Relaxed structures from a DFT study of Co on Zr's site in ZrO2 (P42/nmc)

They can include metastable forms and reference structures, such as a clean host or a free molecule. Learned potentials proposed many of the starting structures, and made any amorphous part.

A periodic cell (CoO96Zr47, charge -5), relaxed in r2SCAN with forces of up to 0.10 eV/Å left:
144
Lattice="0 -7.2017 10.4544 7.2017 -10.8025 0 7.2017 10.8025 0" pbc="T T T"
O 0.912 0.867 0.136
O 4.472 0.886 0.14
O 8.055 8.107 0.247
O 4.514 -6.291 0.274
O 8.099 -6.324 0.279
O 4.542 -2.696 0.258
O 8.08 -2.709 0.301
O 11.704 -2.713 0.297
O 8.154 0.897 0.304
O 11.636 0.903 0.301
O 4.488 4.48 0.272
O 8.078 4.515 0.276
Zr 8.124 -8.199 1.294
Zr 4.512 -4.477 1.3
Zr 8.104 -4.535 1.327
Zr 11.693 -4.531 1.32
Zr 0.911 -0.855 1.298
Zr 8.109 -0.909 1.339
Zr 11.678 -0.906 1.33
Zr 4.476 -0.843 1.297
Zr 4.463 2.618 1.305
Zr 8.098 2.72 1.311
Zr 11.695 2.721 1.313
Zr 8.078 6.326 1.294
O 9.893 -7.878 2.239
O 2.692 -1.139 2.218
O 6.303 -8.015 2.308
O 2.69 -4.522 2.289
O 6.295 -4.503 2.314
O 6.289 -0.999 2.317
O 13.499 -0.996 2.311
O 9.896 2.663 2.324
O 6.288 2.782 2.306
O 6.296 6.293 2.316
O 9.901 -4.488 2.356
O 9.896 -0.87 2.377
O 8.009 -9.915 2.648
O 4.578 0.893 2.651
O 4.471 -6.297 2.875
O 8.073 -6.225 2.913
O 0.863 -2.768 2.887
O 4.516 -2.777 2.895
O 8.121 -2.717 2.911
O 11.669 -2.722 2.902
O 8.059 0.889 2.897
O 11.733 0.896 2.899
O 8.118 4.502 2.874
O 4.519 4.556 2.903
Zr 6.399 -9.916 3.823
Zr 2.686 -2.655 3.833
Zr 6.192 0.892 3.827
Zr 9.899 -6.355 3.852
Zr 2.694 -6.256 3.923
Zr 6.284 -6.326 3.931
Zr 6.297 -2.687 3.94
Zr 13.481 -2.688 3.938
Zr 6.312 4.477 3.926
Zr 9.894 -2.764 3.965
Zr 9.897 0.884 3.961
O 6.116 -11.667 4.889
O 6.153 -8.159 4.895
O 6.293 -4.509 4.923
O 13.496 -4.508 4.922
O 2.708 -4.438 4.94
O 9.897 -0.967 4.934
O 6.44 -0.86 4.9
O 6.461 2.654 4.882
O 9.882 2.753 4.897
O 9.886 -4.58 4.986
O 9.884 -7.902 5.073
O 2.708 -1.119 5.067
O 7.986 -9.928 5.452
Co 9.896 -9.911 5.516
O 4.489 -6.277 5.476
O 7.925 -6.339 5.532
O 11.843 -6.336 5.518
O 0.743 -2.675 5.504
O 4.666 -2.674 5.52
O 8.102 -2.744 5.527
O 11.682 -2.75 5.524
O 4.604 0.908 5.454
O 8.108 4.54 5.477
O 4.306 -9.907 5.559
O 8.27 0.888 5.552
Zr 8.239 -8.173 6.543
Zr 4.532 -8.095 6.496
Zr 8.098 -4.572 6.528
Zr 11.699 -4.568 6.526
Zr 0.881 -4.453 6.502
Zr 4.511 -4.452 6.5
Zr 8.066 -0.911 6.516
Zr 11.729 -0.911 6.522
Zr 4.358 -0.848 6.54
Zr 8.066 2.707 6.489
Zr 8.258 -11.669 6.563
Zr 11.532 -8.155 6.563
O 6.327 -11.695 7.547
O 2.698 -8.093 7.521
O 2.693 -4.557 7.526
O 6.299 -4.498 7.544
O 13.496 -4.503 7.546
O 6.269 2.674 7.538
O 6.322 -8.138 7.555
O 9.901 -4.466 7.57
O 6.272 -0.88 7.559
O 9.889 -0.911 7.554
O 9.915 -11.89 7.792
O 9.877 -7.929 7.8
O 0.871 -6.332 8.041
O 4.521 -6.328 8.043
O 8.107 -13.593 8.132
O 4.502 -9.917 8.121
O 8.125 -9.923 8.145
O 11.686 -6.235 8.143
O 4.492 -2.814 8.137
O 8.084 -2.685 8.13
O 11.712 -2.676 8.129
O 4.465 0.907 8.144
O 8.091 0.905 8.115
O 8.097 -6.205 8.153
Zr 2.695 -6.329 9.049
Zr 6.313 -13.511 9.141
Zr 2.695 -9.906 9.111
Zr 6.292 -9.899 9.145
Zr 6.285 -6.313 9.101
Zr 13.507 -6.321 9.092
Zr 6.283 -2.716 9.13
Zr 9.898 -2.68 9.117
Zr 6.296 0.901 9.135
Zr 9.895 -9.916 9.177
Zr 9.893 -6.304 9.229
Zr 2.702 -2.717 9.213
O 2.707 -8.113 10.119
O 6.282 -15.337 10.157
O 6.317 -11.713 10.161
O 6.331 -8.079 10.168
O 13.445 -8.087 10.159
O 2.683 -4.569 10.153
O 6.321 -4.528 10.158
O 9.89 -4.446 10.19
O 6.276 -0.911 10.158
O 9.895 -0.882 10.158
O 9.891 -11.708 10.264
O 9.899 -8.138 10.272

A periodic cell (CoO40Zr19, charge -4, atomic moments summing to 1.2 μB), relaxed in r2SCAN with forces of up to 0.19 eV/Å left:
60
Lattice="3.6008 7.2017 -5.2272 3.6008 7.2017 5.2272 7.2017 -3.6008 -5.2272" pbc="T T T"
O 9.885 2.539 -8.135
O 8.171 4.542 -7.529
Zr 6.354 4.495 -6.487
Zr 9.946 4.53 -6.473
O 6.456 2.681 -5.558
O 9.721 2.713 -5.559
O 9.872 6.329 -5.519
O 13.508 9.818 -5.495
O 6.311 6.34 -5.436
O 8.214 8.14 -5.074
O 8.146 0.842 -4.873
O 4.649 4.469 -4.892
O 8.036 4.554 -4.874
O 11.553 8.105 -4.893
Zr 8.124 -1.028 -3.929
Zr 4.393 2.675 -3.884
Zr 8.095 2.697 -3.894
Zr 4.539 6.336 -3.894
Zr 11.693 6.252 -3.933
Zr 8.067 6.414 -3.919
Zr 8.052 9.855 -3.901
Zr 11.694 9.894 -3.896
O 6.327 -0.752 -2.886
O 6.252 2.603 -2.939
O 9.935 2.814 -2.944
O 9.869 6.163 -2.882
O 9.904 10.092 -2.914
O 2.64 2.712 -2.772
O 6.309 6.108 -2.811
O 6.28 10.103 -2.818
Co 6.299 8.104 -2.649
O 4.35 8.067 -2.457
O 8.249 8.145 -2.458
O 4.437 0.929 -2.351
O 4.471 4.426 -2.251
O 11.621 8.086 -2.302
O 8.148 1.072 -2.233
O 8.045 4.354 -2.239
O 8.115 11.8 -2.245
Zr 2.695 0.893 -1.263
Zr 6.3 0.97 -1.345
Zr 9.894 4.418 -1.345
Zr 2.635 4.502 -1.261
Zr 6.267 4.593 -1.229
Zr 9.85 8.056 -1.24
Zr 6.323 11.6 -1.225
O 6.28 2.775 -0.268
O 9.929 6.26 -0.289
O 2.675 2.655 -0.215
O 6.317 6.191 -0.039
O 6.273 9.992 -0.049
O 0.775 0.846 0.153
O 4.329 4.526 0.335
O 8.244 4.484 0.333
O 4.288 8.069 0.339
O 8.302 8.115 0.341
Zr 8.098 6.327 1.3
Zr 4.598 6.31 1.352
O 6.35 6.299 2.462
O 4.555 8.082 2.874

A periodic cell (CoO96Zr47, charge -4, atomic moments summing to 1.2 μB), relaxed in r2SCAN:
144
Lattice="0 -7.2017 10.4544 7.2017 -10.8025 0 7.2017 10.8025 0" pbc="T T T"
O 0.77 0.883 0.102
O 4.644 0.92 0.109
O 4.491 -6.263 0.264
O 8.096 -6.329 0.276
O 4.512 -2.655 0.264
O 8.145 -2.713 0.29
O 11.655 -2.724 0.29
O 8.132 0.911 0.282
O 11.683 0.916 0.281
O 4.505 4.475 0.266
O 8.134 4.55 0.265
O 8.11 8.146 0.255
Zr 8.13 -8.206 1.277
Zr 8.127 -4.543 1.326
Zr 11.688 -4.54 1.326
Zr 4.495 -4.443 1.304
Zr 8.105 -0.902 1.314
Zr 11.712 -0.902 1.306
Zr 0.95 -0.811 1.304
Zr 4.477 -0.79 1.284
Zr 4.459 2.618 1.304
Zr 8.093 2.739 1.29
Zr 11.718 2.737 1.294
Zr 8.117 6.358 1.304
O 6.312 -7.997 2.299
O 9.89 -7.843 2.34
O 2.703 -4.543 2.296
O 6.304 -4.484 2.306
O 9.91 -4.434 2.339
O 2.717 -1.137 2.344
O 6.299 -0.975 2.305
O 13.514 -0.985 2.292
O 9.908 -0.872 2.341
O 9.908 2.701 2.307
O 6.299 2.808 2.287
O 6.308 6.314 2.309
Co 2.703 0.91 2.581
O 7.98 -9.896 2.746
O 4.628 0.916 2.752
O 4.495 -6.277 2.872
O 8.107 -6.178 2.934
O 0.908 -2.767 2.918
O 4.502 -2.79 2.926
O 8.12 -2.697 2.899
O 11.695 -2.703 2.897
O 8.089 0.911 2.879
O 11.727 0.909 2.879
O 8.119 4.524 2.868
O 4.503 4.591 2.92
Zr 6.33 -9.897 3.92
Zr 6.304 -6.284 3.886
Zr 2.705 -6.238 3.903
Zr 9.908 -2.75 3.935
Zr 6.302 -2.7 3.89
Zr 13.51 -2.697 3.891
Zr 6.282 0.9 3.919
Zr 9.907 0.902 3.91
Zr 6.31 4.513 3.883
Zr 9.905 -6.418 3.978
Zr 2.708 -2.563 3.978
O 6.157 -11.711 4.893
O 6.187 -8.077 4.899
O 6.307 -4.491 4.938
O 13.51 -4.493 4.935
O 2.707 -4.428 4.948
O 6.431 -0.912 4.906
O 9.915 -0.917 4.923
O 6.462 2.722 4.881
O 9.902 2.738 4.903
O 9.912 -4.564 4.97
O 9.906 -8.051 5.141
O 2.709 -0.933 5.147
O 4.431 -9.888 5.513
O 4.465 -6.255 5.473
O 8.021 -6.328 5.507
O 11.804 -6.332 5.501
O 0.811 -2.655 5.506
O 4.596 -2.657 5.507
O 8.159 -2.73 5.513
O 11.66 -2.733 5.515
O 8.187 0.902 5.512
O 8.153 4.553 5.472
O 7.833 -9.903 5.565
O 4.783 0.915 5.565
Zr 8.179 -11.655 6.529
Zr 4.521 -8.071 6.488
Zr 8.17 -8.143 6.509
Zr 11.624 -8.135 6.524
Zr 0.9 -4.467 6.501
Zr 4.511 -4.467 6.503
Zr 8.12 -4.529 6.521
Zr 11.699 -4.531 6.516
Zr 8.101 -0.907 6.507
Zr 11.719 -0.904 6.502
Zr 4.448 -0.845 6.513
Zr 8.094 2.728 6.476
O 6.31 -11.712 7.535
O 2.708 -8.086 7.537
O 6.313 -8.061 7.535
O 2.705 -4.488 7.547
O 6.309 -4.504 7.538
O 13.505 -4.504 7.54
O 6.304 -0.904 7.544
O 6.302 2.746 7.52
O 9.911 -4.455 7.559
O 9.907 -0.883 7.551
O 9.917 -11.675 7.672
O 9.895 -8.156 7.666
O 0.909 -6.284 8.04
O 4.504 -6.284 8.044
O 8.121 -13.509 8.117
O 4.517 -9.883 8.108
O 8.112 -9.912 8.134
O 8.151 -6.27 8.103
O 11.66 -6.287 8.099
O 4.497 -2.718 8.117
O 8.103 -2.684 8.112
O 11.714 -2.683 8.114
O 4.497 0.908 8.131
O 8.099 0.923 8.105
Zr 6.31 -13.485 9.14
Zr 2.707 -9.873 9.123
Zr 6.305 -9.891 9.137
Zr 2.705 -6.3 9.07
Zr 6.314 -6.295 9.098
Zr 13.501 -6.309 9.092
Zr 6.307 -2.68 9.136
Zr 9.911 -2.671 9.134
Zr 6.308 0.906 9.127
Zr 9.906 -9.908 9.207
Zr 9.905 -6.294 9.186
Zr 2.71 -2.71 9.17
O 6.245 -15.295 10.132
O 6.381 -8.098 10.142
O 13.402 -8.11 10.127
O 6.402 -4.48 10.125
O 9.918 -0.853 10.15
O 6.313 -11.686 10.159
O 9.897 -11.741 10.222
O 2.719 -8.053 10.157
O 9.909 -8.093 10.215
O 2.694 -4.544 10.167
O 9.905 -4.471 10.16
O 6.299 -0.883 10.163

A periodic cell (CoO40Zr19, charge -4, atomic moments summing to 1.2 μB), relaxed in r2SCAN with forces of up to 0.20 eV/Å left:
60
Lattice="3.6008 7.2017 -5.2272 3.6008 7.2017 5.2272 7.2017 -3.6008 -5.2272" pbc="T T T"
O 9.901 2.419 -8.232
O 8.252 4.506 -7.634
Zr 6.387 4.498 -6.571
Zr 9.973 4.596 -6.459
O 6.555 2.66 -5.743
O 9.707 2.715 -5.654
O 6.34 6.284 -5.46
O 9.896 6.414 -5.5
O 13.584 9.881 -5.545
O 8.126 0.8 -4.983
O 8.107 4.575 -4.955
O 8.065 8.108 -5.028
O 11.585 8.199 -5.025
O 4.672 4.441 -4.931
Zr 8.065 2.686 -4.035
Zr 11.673 6.389 -4.024
Zr 8.08 9.922 -4.002
Zr 4.327 2.704 -3.875
Zr 4.514 6.301 -3.944
Zr 8.08 6.374 -3.861
Zr 11.712 9.922 -3.931
Zr 8.127 -0.994 -3.842
O 6.248 2.516 -3.107
O 9.912 10.279 -3.101
O 9.865 2.737 -2.994
O 6.281 -0.713 -2.886
O 9.909 6.135 -2.854
O 6.26 6.224 -2.866
O 6.337 10.103 -2.926
O 2.552 2.692 -2.803
O 8.335 8.279 -2.564
O 4.299 8.084 -2.484
O 4.411 0.993 -2.376
O 7.993 4.298 -2.398
O 11.575 8.107 -2.431
O 8.12 0.959 -2.342
O 4.487 4.368 -2.309
O 8.116 11.863 -2.269
Zr 6.263 0.997 -1.43
Zr 9.785 4.426 -1.42
Zr 2.678 0.867 -1.254
Zr 2.625 4.494 -1.321
Zr 6.271 4.673 -1.258
Co 7.261 7.265 -1.336
Zr 6.309 11.621 -1.335
Zr 9.875 7.912 -1.234
O 6.165 2.779 -0.417
O 2.752 2.693 -0.274
O 10.048 6.129 -0.191
O 6.2 6.323 -0.058
O 6.246 10.032 -0.097
O 8.115 4.47 0.19
O 1.088 0.867 0.301
O 4.362 4.601 0.282
O 8.287 8.148 0.287
O 4.225 8.125 0.407
Zr 8.116 6.301 1.219
Zr 4.568 6.347 1.403
O 6.399 6.286 2.422
O 4.498 7.928 2.979

A periodic cell (CoO96Zr47, charge -4, atomic moments summing to 1.2 μB), relaxed in r2SCAN:
144
Lattice="0 -7.2017 10.4544 7.2017 -10.8025 0 7.2017 10.8025 0" pbc="T T T"
O 0.898 0.921 0.166
O 4.475 0.894 0.162
O 4.508 4.532 0.25
O 4.494 -6.291 0.259
O 8.058 -6.318 0.277
O 4.518 -2.651 0.257
O 8.099 -2.703 0.306
O 11.664 -2.698 0.286
O 8.119 0.925 0.277
O 11.652 0.902 0.28
O 8.099 4.536 0.254
O 8.08 8.131 0.267
Zr 8.119 -8.154 1.335
Zr 4.49 -4.464 1.287
Zr 8.107 -4.526 1.325
Zr 11.68 -4.503 1.339
Zr 8.111 -0.878 1.316
Zr 11.675 -0.892 1.327
Zr 0.887 -0.821 1.307
Zr 4.498 -0.833 1.349
Zr 4.488 2.679 1.266
Zr 8.102 2.741 1.299
Zr 11.695 2.716 1.304
Zr 8.099 6.346 1.302
O 9.906 -7.892 2.249
O 6.31 2.899 2.243
O 6.289 -8.005 2.306
O 2.688 -4.533 2.293
O 6.3 -4.543 2.307
O 9.885 -4.444 2.338
O 2.684 -1.017 2.286
O 6.308 -0.976 2.343
O 13.486 -0.987 2.304
O 9.894 2.675 2.315
O 6.302 6.322 2.314
O 9.89 -0.882 2.35
O 7.997 -9.899 2.708
O 4.633 1.054 2.675
O 4.509 -2.851 2.839
O 4.469 -6.291 2.866
O 8.098 -6.266 2.924
O 0.902 -2.725 2.909
O 8.091 -2.726 2.917
O 11.678 -2.722 2.902
O 8.067 0.896 2.87
O 11.723 0.897 2.885
O 8.125 4.537 2.87
O 4.489 4.584 2.915
Zr 6.382 -9.912 3.88
Zr 9.9 -6.48 3.935
Zr 6.28 -6.298 3.896
Zr 2.693 -6.225 3.912
Zr 6.263 -2.695 3.891
Zr 13.506 -2.714 3.906
Zr 2.741 -2.566 3.911
Co 3.61 0.03 3.921
Zr 6.251 0.816 3.924
Zr 9.893 0.894 3.926
Zr 6.307 4.472 3.889
Zr 9.885 -2.797 3.956
O 6.123 -11.715 4.892
O 6.15 -8.103 4.894
O 6.296 -4.486 4.929
O 13.468 -4.516 4.931
O 2.688 -4.421 4.942
O 9.901 -0.942 4.919
O 6.476 2.675 4.853
O 9.889 2.744 4.902
O 9.912 -4.634 4.961
O 6.519 -0.958 4.969
O 9.88 -8.069 5.147
O 2.543 -0.951 5.163
O 7.93 -13.483 5.53
O 4.354 -9.9 5.529
O 11.818 -6.372 5.509
O 4.46 -6.262 5.475
O 7.963 -6.35 5.507
O 8.216 -2.773 5.54
O 11.623 -2.76 5.518
O 4.554 -2.685 5.468
O 8.216 0.884 5.527
O 8.122 4.545 5.474
O 7.79 -9.916 5.585
O 4.708 0.919 5.551
Zr 8.117 -8.155 6.51
Zr 4.485 -8.093 6.482
Zr 8.09 -4.56 6.523
Zr 11.679 -4.556 6.509
Zr 0.864 -4.474 6.498
Zr 4.474 -4.483 6.508
Zr 4.434 -0.89 6.487
Zr 8.092 -0.933 6.522
Zr 11.681 -0.917 6.484
Zr 8.068 2.712 6.464
Zr 8.104 -11.681 6.569
Zr 11.584 -8.125 6.563
O 2.679 -8.097 7.537
O 6.274 -8.086 7.55
O 2.666 -4.507 7.535
O 6.281 -4.502 7.53
O 6.286 2.693 7.517
O 6.247 -11.739 7.557
O 9.884 -4.528 7.563
O 13.481 -4.528 7.551
O 6.264 -0.92 7.551
O 9.905 -0.93 7.564
O 9.894 -11.675 7.666
O 9.843 -8.146 7.677
O 8.089 -13.506 8.128
O 4.483 -9.887 8.109
O 0.873 -6.312 8.06
O 4.48 -6.284 8.053
O 8.09 -6.285 8.121
O 11.658 -6.334 8.115
O 11.685 -2.751 8.115
O 4.464 -2.735 8.092
O 8.08 -2.697 8.121
O 4.467 0.929 8.139
O 8.084 0.875 8.111
O 8.072 -9.937 8.153
Zr 6.272 -13.498 9.149
Zr 2.683 -9.867 9.131
Zr 2.677 -6.303 9.089
Zr 6.265 -6.297 9.103
Zr 13.493 -6.3 9.099
Zr 6.27 -2.671 9.13
Zr 9.89 -2.671 9.129
Zr 6.29 0.915 9.129
Zr 6.256 -9.879 9.152
Zr 9.876 -9.911 9.2
Zr 9.869 -6.29 9.185
Zr 2.682 -2.692 9.163
O 6.243 -15.325 10.148
O 2.663 -8.08 10.149
O 2.708 -4.508 10.14
O 6.295 -4.499 10.121
O 6.277 -11.688 10.159
O 9.868 -11.724 10.226
O 6.345 -8.073 10.172
O 9.872 -8.096 10.224
O 13.467 -8.082 10.152
O 9.892 -4.472 10.164
O 6.291 -0.875 10.157
O 9.917 -0.866 10.157

A periodic cell (CoO40Zr19, charge +7), relaxed in HSE06 with forces of up to 0.24 eV/Å left:
60
Lattice="3.6008 7.2017 -5.2272 3.6008 7.2017 5.2272 7.2017 -3.6008 -5.2272" pbc="T T T"
O 10.042 2.889 -7.969
O 10.038 6.005 -7.947
O 8.003 4.447 -7.636
Zr 6.135 4.425 -6.553
Zr 9.713 4.447 -6.454
O 6.229 6.227 -5.474
O 6.12 2.621 -5.355
O 13.517 10.091 -5.353
O 9.972 2.693 -5.295
O 9.922 6.251 -5.335
O 8.096 0.982 -5.153
O 8.046 4.435 -5.084
O 8.058 8.079 -5.09
O 11.891 8.05 -5.046
Zr 4.473 6.245 -4.058
Zr 8.249 9.967 -4.145
Zr 8.006 -0.761 -4.049
Zr 8.066 6.276 -3.995
Zr 8.08 2.697 -3.94
Zr 11.772 9.893 -3.906
Zr 4.585 2.794 -3.76
Zr 11.663 6.378 -3.784
O 2.722 2.594 -2.869
O 6.184 6.361 -2.827
O 9.87 9.814 -2.807
O 6.392 2.759 -2.737
O 9.807 2.782 -2.711
O 9.95 6.438 -2.735
O 4.646 0.81 -2.607
O 6.169 9.314 -2.587
O 8.129 0.812 -2.516
O 4.523 4.436 -2.489
O 8.129 4.669 -2.452
O 11.855 8.172 -2.462
O 7.937 11.627 -2.529
O 8.087 7.806 -2.331
Co 6.587 7.609 -1.555
Zr 10.084 8.191 -1.389
Zr 6.348 0.781 -1.31
Zr 2.679 0.917 -1.303
Zr 6.376 4.437 -1.338
Zr 2.816 4.594 -1.282
Zr 9.815 4.693 -1.279
O 6.125 9.872 -1.267
Zr 6.235 12.053 -1.302
O 4.821 7.826 -1.033
O 6.994 9.088 -0.476
O 6.854 6.432 -0.404
O 6.333 2.593 -0.195
O 2.807 2.841 -0.137
O 9.772 6.489 -0.061
O 4.767 4.632 0.132
O 7.893 11.658 0.121
O 8.039 4.463 0.205
O 4.748 8.069 0.325
O 1.008 0.993 0.35
Zr 8.144 6.101 1.505
Zr 4.399 6.245 1.484
O 6.253 6.26 2.385
O 4.434 8.118 2.89

A periodic cell (CoO40Zr19, charge +7, net moment 2 μB), relaxed in HSE06 with forces of up to 0.24 eV/Å left:
60
Lattice="3.6008 7.2017 -5.2272 3.6008 7.2017 5.2272 7.2017 -3.6008 -5.2272" pbc="T T T"
O 10.034 2.883 -7.976
O 10.041 6.004 -7.946
O 8.004 4.439 -7.631
Zr 6.14 4.423 -6.548
Zr 9.72 4.438 -6.446
O 6.223 6.214 -5.458
O 6.103 2.612 -5.352
O 13.518 10.098 -5.353
O 9.958 2.672 -5.295
O 9.917 6.257 -5.333
O 8.088 0.975 -5.16
O 8.055 4.431 -5.07
O 8.067 8.074 -5.093
O 11.894 8.053 -5.052
Zr 7.998 -0.758 -4.062
Zr 4.456 6.247 -4.071
Zr 8.248 9.956 -4.139
Zr 8.118 6.283 -3.983
Zr 8.089 2.69 -3.949
Zr 11.766 9.892 -3.9
Zr 11.69 6.364 -3.796
Zr 4.611 2.807 -3.739
O 2.744 2.592 -2.877
O 6.18 6.422 -2.813
O 9.876 9.812 -2.808
O 6.406 2.773 -2.726
O 9.812 2.793 -2.713
O 9.999 6.396 -2.746
O 4.663 0.814 -2.616
O 6.127 9.324 -2.608
O 8.131 0.816 -2.522
O 4.545 4.47 -2.488
O 11.858 8.17 -2.465
O 7.936 11.609 -2.52
O 8.125 4.692 -2.439
O 8.13 7.8 -2.345
Co 6.56 7.647 -1.587
Zr 10.075 8.174 -1.404
Zr 6.35 0.782 -1.309
Zr 2.693 0.901 -1.298
Zr 6.387 4.437 -1.312
Zr 2.817 4.589 -1.28
Zr 9.829 4.691 -1.295
O 6.073 9.885 -1.296
Zr 6.233 12.062 -1.31
O 4.756 7.819 -1.015
O 6.94 9.089 -0.527
O 6.847 6.491 -0.377
O 6.336 2.594 -0.192
O 2.806 2.832 -0.139
O 9.776 6.473 -0.069
O 4.769 4.624 0.139
O 7.871 11.648 0.123
O 8.028 4.476 0.208
O 1.011 0.988 0.354
O 4.689 8.049 0.354
Zr 8.156 6.1 1.516
Zr 4.405 6.24 1.481
O 6.263 6.256 2.393
O 4.464 8.097 2.904

A periodic cell (CoO40Zr19, charge +6, net moment 1 μB), relaxed in HSE06 with forces of up to 0.24 eV/Å left:
60
Lattice="3.6008 7.2017 -5.2272 3.6008 7.2017 5.2272 7.2017 -3.6008 -5.2272" pbc="T T T"
O 10.027 2.886 -8.019
O 10.103 6.004 -7.956
O 8.045 4.444 -7.578
Zr 6.152 4.478 -6.604
Zr 9.728 4.475 -6.407
O 6.052 2.647 -5.459
O 6.23 6.28 -5.536
O 13.408 10.034 -5.429
O 9.992 2.712 -5.331
O 9.882 6.277 -5.312
O 8.09 1.046 -5.173
O 11.917 7.96 -5.086
O 8.028 8.096 -5.101
O 8.038 4.475 -5.013
Zr 8.055 -0.731 -4.138
Zr 4.473 6.349 -4.106
Zr 8.139 9.865 -4.037
Zr 8.088 2.722 -3.932
Zr 4.566 2.865 -3.911
Zr 8.025 6.361 -3.938
Zr 11.767 9.879 -3.948
Zr 11.616 6.336 -3.803
Zr 4.666 -1.128 -3.651
O 6.18 9.521 -3.185
O 2.757 2.527 -3.113
O 6.156 6.809 -2.922
O 9.938 9.9 -2.885
O 6.337 2.715 -2.804
O 9.8 2.757 -2.744
O 9.878 6.43 -2.741
O 4.639 0.723 -2.46
O 8.105 0.834 -2.525
O 4.583 4.507 -2.538
O 11.842 8.147 -2.503
O 8.138 8.236 -2.476
O 7.947 11.63 -2.516
O 8.016 4.709 -2.402
Co 6.431 8.327 -1.874
Zr 2.761 0.921 -1.411
Zr 10.051 8.205 -1.449
Zr 6.362 0.746 -1.315
Zr 6.342 4.246 -1.309
Zr 2.851 4.659 -1.349
Zr 9.847 4.677 -1.291
Zr 6.209 11.911 -1.332
O 4.685 8.181 -1.169
O 6.731 9.73 -0.77
O 6.849 7.17 -0.501
O 2.786 2.832 -0.44
O 6.396 2.524 -0.224
O 9.798 6.466 -0.122
O 4.769 4.632 0.111
O 7.951 11.754 0.109
O 0.826 0.999 0.202
O 7.936 4.551 0.217
O 4.696 8.119 0.247
O 7.68 7.721 0.287
Zr 4.39 6.243 1.443
O 6.264 6.233 2.289
O 4.434 8.13 2.795

A periodic cell (CoO40Zr19, charge +5, net moment 4 μB), relaxed in HSE06 with forces of up to 0.26 eV/Å left:
60
Lattice="3.6008 7.2017 -5.2272 3.6008 7.2017 5.2272 7.2017 -3.6008 -5.2272" pbc="T T T"
O 10.042 2.925 -8.057
O 10.095 5.947 -8.035
O 8.04 4.443 -7.605
Zr 6.159 4.497 -6.636
Zr 9.728 4.464 -6.444
O 6.04 2.663 -5.554
O 6.279 6.293 -5.555
O 13.42 10.009 -5.466
O 9.942 2.691 -5.368
O 9.938 6.246 -5.389
O 8.044 1.024 -5.171
O 4.425 4.63 -5.155
O 11.787 8.079 -5.059
O 8.044 4.471 -5.033
O 8.044 8.083 -4.993
Zr 8.031 -0.739 -4.133
Zr 4.465 2.911 -4.06
Zr 4.554 6.337 -4.054
Zr 8.171 9.91 -4.062
Zr 11.797 9.925 -3.977
Zr 8.085 2.717 -3.922
Zr 8.019 6.303 -3.941
Zr 11.698 6.343 -3.892
Zr 4.637 -1.13 -3.7
O 6.166 9.638 -3.054
O 2.755 2.519 -2.988
O 9.955 9.859 -2.953
O 6.269 2.754 -2.915
O 6.232 6.462 -2.854
O 9.811 2.681 -2.783
O 9.9 6.458 -2.83
O 4.485 4.491 -2.582
O 8.05 0.846 -2.508
O 11.882 8.147 -2.509
O 7.966 11.6 -2.537
O 8.102 4.583 -2.436
O 8.091 8.292 -2.382
O 4.601 0.607 -2.323
Co 6.466 8.501 -1.723
Zr 6.297 4.31 -1.456
Zr 10.083 8.186 -1.483
Zr 2.754 0.938 -1.372
Zr 2.832 4.624 -1.353
Zr 6.328 0.779 -1.278
Zr 9.875 4.611 -1.32
Zr 6.194 11.802 -1.313
O 4.718 8.081 -1.156
O 2.798 2.835 -0.35
O 6.49 9.906 -0.443
O 6.27 2.601 -0.323
O 7.028 7.313 -0.337
O 9.817 6.414 -0.19
O 4.76 4.671 0.056
O 0.915 0.984 0.241
O 7.915 4.547 0.185
O 4.662 8.044 0.253
O 7.84 7.927 0.449
Zr 4.373 6.211 1.428
O 6.253 6.187 2.243
O 4.435 8.1 2.798

A periodic cell (CoO40Zr19, charge +5, net moment 2 μB), relaxed in HSE06 with forces of up to 0.12 eV/Å left:
60
Lattice="3.6008 7.2017 -5.2272 3.6008 7.2017 5.2272 7.2017 -3.6008 -5.2272" pbc="T T T"
O 10.022 2.903 -8.051
O 10.107 5.962 -8.001
O 8.044 4.458 -7.589
Zr 6.169 4.492 -6.628
Zr 9.732 4.467 -6.426
O 6.102 2.668 -5.516
O 6.247 6.285 -5.538
O 13.426 9.996 -5.474
O 9.955 2.697 -5.371
O 9.923 6.252 -5.346
O 8.08 1.016 -5.161
O 4.391 4.592 -5.138
O 11.856 8.008 -5.063
O 8.045 4.494 -5.013
O 8.044 8.081 -5.02
Zr 8.062 -0.744 -4.124
Zr 4.504 6.351 -4.079
Zr 4.487 2.876 -4.049
Zr 8.132 9.874 -4.011
Zr 11.786 9.881 -3.986
Zr 8.063 2.718 -3.933
Zr 8.002 6.343 -3.923
Zr 11.636 6.327 -3.839
Zr 4.659 -1.127 -3.687
O 2.756 2.524 -3.056
O 6.181 9.654 -3.099
O 6.265 2.725 -2.889
O 6.189 6.774 -2.884
O 9.962 9.877 -2.936
O 9.797 2.693 -2.788
O 9.867 6.445 -2.789
O 4.542 4.52 -2.572
O 8.047 0.853 -2.507
O 11.858 8.127 -2.501
O 7.99 11.638 -2.533
O 4.616 0.629 -2.355
O 8.033 4.634 -2.417
O 8.12 8.334 -2.389
Co 6.459 8.423 -1.757
Zr 10.067 8.188 -1.462
Zr 2.754 0.922 -1.4
Zr 6.298 4.24 -1.384
Zr 2.844 4.633 -1.361
Zr 6.211 11.771 -1.353
Zr 6.342 0.747 -1.29
Zr 9.842 4.622 -1.295
O 4.711 8.123 -1.146
O 6.638 9.816 -0.653
O 2.808 2.821 -0.412
O 6.969 7.284 -0.405
O 6.345 2.551 -0.285
O 9.797 6.432 -0.165
O 4.761 4.65 0.079
O 0.864 0.993 0.226
O 7.938 4.534 0.199
O 4.677 8.07 0.266
O 7.77 7.865 0.415
Zr 4.376 6.222 1.43
O 6.259 6.228 2.261
O 4.425 8.117 2.81
